We ran GGA-PBE on KMgSb in P4/nmm, No. 129 (-4.5% biaxial strain parallel to (110)) and found that its theoretical band gap E_g is 1.20 eV.
We ran HSEsol on cubic lead hafnate (initialized in Pm-3m symmetry) and found that its theoretical band gap E_g is 3.44 eV. Experimentally, PbHfO3 (perovskite, Pbam) has a band gap of 3.4 eV (optical measurement).
We ran HSE03 on molybdenum sulfide selenide (MoSeS) in P-6m2, No. 187 and found that its theoretical band gap E_g is 0.77 eV. In the lab, MoSeS (Janus 1H monolayer, P3m1) shows an optical gap of 1.75 eV (monolayer, 77 K, photoluminescence).
We ran HSE06@PBE on nitratine (sodium nitrate) ((0001) plane strained biaxially by +1.5%, remaining dimensions unchanged) and found that its theoretical band gap E_g is 5.20 eV.